Within PBE, monoclinic KCrF3 is found to have a V/N of 15.3 Å³ per atom. Experimentally, KCrF3 (C2/m) has a volume of 14.55 Å³/atom (diffraction).
Within r2SCAN, BeZr2O2N2 (P2_12_12) is found to have a crystallographic density D_x of 5.02 g/cm3, a signed distance to the hull of all other phases (positive above) of 159 meV per atom and a cohesive energy per atom of 6.76 eV/atom.
Within HSE06, Na2CdSiS4 (Pmn21) is found to have a calculated band gap of 3.18 eV.
LaAuO2 (R-3m) was studied in HSE06, where its V/N equals 19.3 Å³ per atom.
Within r2SCAN, CrWO4 (C2/m) is found to have a formation energy from the elements of -2.35 eV/atom.
Within PBE, Er2HfO4Br2 (Ccce) is found to have a crystallographic density D_x of 7.17 g/cm3 and a signed distance to the hull of all other phases (positive above) of 44 meV per atom.
Within r2SCAN+U, Ba2Co2O5 (Pmma) is found to have a V/N of 16.3 Å³ per atom.
Ba2CuPdO4 (C2/m) was studied in r2SCAN, where its crystallographic density D_x equals 6.24 g/cm3 and its cohesive energy per atom equals 4.74 eV/atom.
Cs2MgSiSe4 (I-42m) was studied in HSE06, where its calculated direct band gap equals 3.77 eV.
LiGaGe (P63mc) was studied in the RPA on formation and cohesion (on PBEsol's orbitals), where its RPA cohesive energy equals 2.90 eV/atom and its formation energy in the random phase approximation equals -0.30 eV/atom.
Within r2SCAN, K2Ni(CN)2 (I4/mmm) is found to have a V/N of 20.9 Å³ per atom.
ReMnAl4 (P4/mmm) was studied in r2SCAN, where its crystallographic density D_x equals 6.71 g/cm3, its signed distance to the hull of all other phases (positive above) equals 107 meV per atom, its cohesive energy per atom equals 4.44 eV/atom and its electronic DOS g(E_F) equals 0.48 per eV per atom.
LuCuTe2 (P3m1) was studied in vdW-DF-cx, where its formation energy from the elements equals -0.78 eV/atom.
RbTlSe (P-43m) was studied in r2SCAN+rVV10, where its shear elastic modulus equals 13 GPa and its Young modulus equals 32 GPa.
Te15Br2Cl2 (P1) was studied in r2SCAN+rVV10, where its V/N equals 35.0 Å³ per atom.
S2Cl2·H2O (P2_1) was studied in r2SCAN+D4, where its V/N equals 20.1 Å³ per atom.